Calculated properties

When tetragonal Sr3CaZn2 (P4/mmm, no. 123) is calculated with EV93, the density of states within about 0.4 eV of the Fermi level is 0.887 states/eV per atom.
When neutral ytterbium on the copper site in monoclinic Yb3Cu4Si4 (C2/m, no. 12) (33-atom cell) is calculated with PBEsol (remark: doubtful: the average over energy may be far from the value at the Fermi level itself, and can even change the other way), the density of states within about 0.4 eV of the Fermi level is 3.324 states/eV per atom.
We ran r²SCAN on L12 Pt3Al and found that its density of states within about 0.4 eV of the Fermi level is 0.586 states/eV per atom.
We ran r²SCAN on a lutetium substitutional on yttrium in cubic LaYOs4 (F-43m, no. 216) (1 in 4) and found that its density of states within about 0.4 eV of the Fermi level is 1.019 states/eV per atom.
We ran PBEsol on CuAu-type NiPt and found that its density of states within about 0.4 eV of the Fermi level is 1.522 states/eV per atom, its spin polarisation near the Fermi level is -31.64 % and its largest spin moment on one atom is 0.675 μB. Measurements on Ni0.5Pt0.5 (alloy, Fm-3m) find an ordered moment of 0.28 μB (for Ni, magnetic diffuse neutron scattering).
We ran r2SCAN+rVV10 on a neutral H interstitial in Ni6In2N (P4/mmm) (36-atom cell) and found that its density of states within about 0.4 eV of the Fermi level is 0.662 states/eV per atom.
We ran r²SCAN on an iron substitutional on cobalt in tetragonal TaNbRu5Co (P4/mmm, no. 123) (1 in 4) and found that its density of states within about 0.4 eV of the Fermi level is 0.953 states/eV per atom, its spin polarisation near the Fermi level is -12.27 % and its largest spin moment on one atom is 3.036 μB.
We ran r²SCAN on a phosphorus substitutional on silicon (site 5 of 5) in trigonal Sn5Ge2Si5 (P3m1, no. 156) (1 in 15) and found that its density of states within about 0.4 eV of the Fermi level is 0.118 states/eV per atom.
When a neutral niobium-site vacancy in tetragonal KBa3Nb4O12 (P4/mmm, no. 123) (40-atom cell) is calculated with HSEsol, the density of states within about 0.4 eV of the Fermi level is 0.091 states/eV per atom.
When a neutral rhodium-site vacancy in monoclinic Ba4RhO (P2/m, no. 10) (24-atom cell) is calculated with PBEsol, the density of states within about 0.4 eV of the Fermi level is 0.819 states/eV per atom.
We ran r²SCAN on Cr substituting for Fe (next to 2 Co, 4 Fe, 2 Ni and 4 Pt) in Fe6Co3Pt4Ni3 (Cmmm) (1 in 12) and found that its density of states within about 0.4 eV of the Fermi level is 0.617 states/eV per atom, its spin polarisation near the Fermi level is -41.73 %, its net spin moment of the cell is 55.42 μB and its largest spin moment on one atom is 3.226 μB.
We ran PBEsol on a mercury substitutional on zinc (next to 4 Hf, 4 Y and 3 Zn) in rhombohedral Y2Hf3Zn2 (R3m, no. 160) (1 in 8) and found that its density of states within about 0.4 eV of the Fermi level is 0.717 states/eV per atom.